At the PBEsol+DMFT level, the point defect Zn(Mn) (next to 6 Fe and 6 Mn) in Mn2Fe5Co (space group P3m1) (25% Zn doping) shows a largest paramagnetic-state d-shell local moment at long times of 2.976 μB and a largest equal-time local magnetic moment of any d shell of 3.324 μB.

According to HSE06, the point defect Sc(Hf) in HfGeO4 (hafnium germanate) (space group P4/nbm) (1 in every 8 substituted) has a theoretical widest DOS gap near the Fermi level EF of 5.546 eV, a theoretical gap between the highest occupied and lowest unoccupied levels of 0.000 eV, a M_tot per cell of 1 μB and a highest spin moment of any atom of 0.054 μB.

At the PET-MAD-S 1.6 (machine-learned potential) level, AuSnSb2 (space group I-42d) shows a wavenumber of the lowest-lying optical phonon at the Brillouin zone centre (negative if imaginary) of 33.31 1/cm.

At the PBEsol level, Cs2WOBr3Cl2 (space group Fmm2) shows a volume per atom of 30.8 Å³/atom.

In the lab, LaNbO4 (C2/c) shows an optical gap of 4.35 eV (from a fit that allows for excitons, at an unstated temperature, by diffuse reflectance, on a powder). At the HSE06 level, Gd substituting for La in fergusonite LaNbO4 (space group C2/c) (1 in 4) shows a theoretical widest DOS gap near the Fermi level EF of 5.127 eV, a theoretical gap between the highest occupied and lowest unoccupied levels of 5.127 eV, a M_tot per cell of 7 μB and a highest spin moment of any atom of 6.948 μB.

According to r²SCAN, the neutral point defect Mo(W) (next to 12 Co, 1 Mo and 3 W) in NbW2MoCo8 (space group P3m1) (36 atoms per supercell, pure elements as reference) has a formation energy E_f of 0.04 eV.

According to r²SCAN, the neutral point defect V(Co) in SrCo2Zn3 (space group P6/mmm) (36-atom simulation cell) has an average outward displacement of the defect's nearest neighbors of -0.028 angstrom and a displacement d_max of the most displaced host atom of 0.180 angstrom.

At the PBEsol+DMFT level, the (110) TiTaW2 surface (space group F-43m) (film thickness 4.5 Å) shows a largest paramagnetic-state d-shell local moment at long times of 0.243 μB, a largest equal-time local magnetic moment of any d shell of 1.618 μB and a ratio of the quasiparticle effective mass to the band mass of 1.083.

At the LDA level, the (11-20) surface plane of LaSeF (lanthanum fluoroselenide) (space group P6_3/mmc) (film thickness 8.4 Å) shows a CBM depth below vacuum of 3.21 eV.

At the PBEsol level, the (100) BaAg2Sn2 surface (space group I4/mmm) (film thickness 4.8 Å) shows a work function of 3.68 eV.

At the vdW-DF2 level, the point defect Mg(In) (site 3 of 3) in AgIn5 (space group P4/mmm) (1 in every 20 substituted) shows a DOS within ~0.4 eV of EF of 0.443 states/eV per atom.

According to HSE06, K3Na3AsP2H3 (space group R3) has a hole effective mass (harmonic mean over directions) of 0.920 m₀ and an E_mix (ref. KNaPH and KNaAsH, both P3m1) of 0.646 meV atom⁻¹.

At the r²SCAN level, the point defect Bi(Sn) in CuAlSnSe4 (space group I-4) (1 in every 5 substituted) shows a lattice parameter a of 5.605 angstrom, a unit-cell edge length c of 11.32 angstrom, a mean dopant-site bond length (CN = 4) of 2.754 angstrom and an atomic volume change ΔΩ/Ω0 of 1.028 %.

At the LDA level, Li substituting for Al in zinc-blende AlAs (space group F-43m) (1 in 16) (remark: doubtful: it includes the strain energy of another functional's geometry) shows a substitutional energy of 1.99 eV.

At the sX-LDA level, the (010) TlGeI3 surface (space group Pnma) (film thickness 8.6 Å) shows a theoretical min. direct gap of 2.741 eV.

According to OFR2, the point defect In(Sn) (6-fold site) in YV6Sn6 (space group P6/mmm) (16.7% In doping) has a DOS within ~0.4 eV of EF of 0.691 states/eV per atom.

At the LDA level, YSi2TaO8 (space group I-4m2) shows an electron effective mass of 1.85 m₀.

According to r²SCAN+SOC, a neutral La vacancy (next to 8 La and 4 Sn) in La6SnGe (space group P4/mmm) (32-atom cell, from the pure elements) has a formation energy E_f of 1.17 eV.

At the HSE06 level, the (100) ordered Mg0.2Hg0.8Se0.2Te0.8 surface (space group Imm2) (film thickness 4.6 Å) shows a CBM depth below vacuum of 3.48 eV.

According to r²SCAN, the (110) CaY2Au2CuIn3 surface (space group Amm2) (film thickness 5.4 Å) has an average nearest-neighbor distance ⟨dNN⟩ of 2.816 angstrom, a film thickness t from the outermost nuclear positions of 4.513 angstrom and a minimum nearest-neighbour distance of 2.619 angstrom.

At the r²SCAN level, the neutral point defect V(Ta) (site 2 of 3) in Ta3Cr5N4 (space group P4mm) (48-atom simulation cell) (remark: doubtful: the cells may be in different spin or electronic states, so their differences needn't come from the stated change) shows a DOS within ~0.4 eV of EF of 0.322 states/eV per atom, a spin polarisation in the vicinity of the Fermi level of 44.11 %, a M_tot per cell of 19.13 μB and a highest spin moment of any atom of 2.557 μB.

At the LDA level, the (11-20) Fe7Co surface (space group P-6m2) (film thickness 3.6 Å) (remark: doubtful: the cells may differ in a second way, such as a distortion that only some of them made, so their differences needn't come from the stated change) shows a net spin moment of 2.61 Bohr magnetons per atom.

At the r²SCAN level, the neutral point defect v(Ta) in TaNb3VN5 (space group Amm2) (50-atom simulation cell) shows a DOS within ~0.4 eV of EF of 0.190 states/eV per atom, a spin polarisation in the vicinity of the Fermi level of 5.48 %, a M_tot per cell of 0.984 μB and a highest spin moment of any atom of 0.535 μB.

According to PBEsol, Sr5Ga9 (space group C2/m) has a DOS within ~0.4 eV of EF of 0.384 states/eV per atom.